According to HSE06@PBE, monoclinic Si2Sn in Cm, #8 has a theoretical smallest direct gap of 1.023 eV.
At the HSE06@PBE level, monoclinic ordered CdS0.5Se0.5 in Pm, #6 (-0.5% uniaxial deformation along [100]) shows a theoretical smallest direct gap of 1.633 eV.
At the DFT-HSE06 level, a free-standing 2D crystal of Bi2STe2 shows a theoretical smallest direct gap of 1.773 eV.
In the lab, unstrained BaTiO3 (Pm-3m) shows a band gap of 3.41 eV (thermal gap from high-temperature equilibrium conductivity (above 600 C), conductivity minimum vs PO2). At the GW (G0W0@PBEsol) level, cubic BaTiO3 in Pm-3m (-1.6% biaxial strain in the (001) plane) shows a theoretical smallest direct gap of 3.304 eV.
According to DFT (LDA), monoclinic B3Ga4P7 in Cm, #8 has a theoretical smallest direct gap of 0.582 eV.
According to PBE0, Hf2SnSiO8 in I-4m2 (+3% biaxial strain in the (001) plane, other dimensions held) has a theoretical smallest direct gap of 5.868 eV.
Experimentally, unstrained ZnGeN2 (beta-NaFeO2-type orthorhombic, Pna21) has a band gap of 3.4 eV (powder, UV-vis diffuse reflectance). According to DFT (LDA), orthorhombic ZnGeN2 in Pna21 (+4.5% biaxial strain in the (001) plane) has a theoretical smallest direct gap of 1.573 eV.
According to PBE+D3(BJ), rhombohedral ordered Ge0.5Si0.5N in R3m, #160 (biaxial ε∥ = -1%, (0001) plane) has a theoretical smallest direct gap of 2.175 eV.